rock-salt BaO (Fm-3m): calculated and measured properties

Lattice thermal conductivity at 300 K. In the lab it is 3 W/(m K) (thermal conductivity, ceramic, 298 K). Calculations give 3.324 W/(m K) with PET-MAD-S 1.6 (machine-learned potential) and 3.658 W/(m K) with r2SCAN.

Cohesive energy. In the lab it is 5.15 eV per atom (from formation heats), 983 kJ/mol, or 5.09 eV per atom (298.15 K, enthalpy of atomisation at 298 K), 5.12 eV per atom (atomization enthalpy at 298 K, from measured heats, thermochemical cycle) and 5.04 eV per atom (with the zero-point motion left in, extrapolated to 0 K, from enthalpies of formation and atomisation). Calculations give 5.04 eV/atom with diffusion Monte Carlo on cohesion (with LDA's fixed nodes), 5.02 eV/atom with PBE, 4.93 eV/atom with RPA, on the r2SCAN structure, 5.11 eV/atom with AFQMC on cohesion (with the RPA's size correction), 5.12 eV/atom with AFQMC, on the r2SCAN structure, 5.108 eV/atom with AFQMC, 5.2 eV/atom with r2SCAN, 5.04 eV/atom with diffusion Monte Carlo, on the r2SCAN structure, 5.37 eV/atom with r2SCAN+rVV10 and 4.93 eV/atom with the RPA on formation and cohesion (on r2SCAN's orbitals).

LO phonon. Experiment gives 425 cm⁻¹ (cubic). Calculations give 394 cm⁻¹ with revPBE+D3, 412 cm⁻¹ with r2SCANh, 393 cm⁻¹ with PBE+D3, 411 cm⁻¹ with PBE0, 409 cm⁻¹ with HSE06, 409 cm⁻¹ with r2SCAN+D3, 411 cm⁻¹ with r2SCAN+rVV10, 425 cm⁻¹ with HSE06+D3, 405 cm⁻¹ with LDA, 404 cm⁻¹ with r2SCAN, 394 cm⁻¹ with PBEsol, 383 cm⁻¹ with PBE, 418 cm⁻¹ with HSEsol and 401 cm⁻¹ with B3LYP.